PBE gives molybdenum phosphide (MoP) (P-6m2) (-0.5% [11-20] uniaxial strain) an atomic volume of 14.5 Å³/atom. As measured, unstrained MoP (P-6m2) has a volume of 14.35 Å³/atom (diffraction).